Task: estimate the DFT-r2SCAN result for As2 O7 Sr1 Tl2 [C2].
Answer: atomic volume 17.4 Å³/atom

In experiments on Ni1 S2 (Pa-3), the volume is 15.33 Å³/atom (diffraction).
Task: estimate the r²SCAN+rVV10 result for Ni1 S2 [Pbca] (spin-unpolarized).
Answer: atomic volume 16.1 Å³/atom

Task: estimate the r²SCAN+U result for MnF3 [Pm-3m].
Answer: bulk modulus K 112 GPa

Task: estimate the DFT-r2SCAN result for Be2 Fe1 Rh1 [Fm-3m].
Answer: atomic volume 10.1 Å³/atom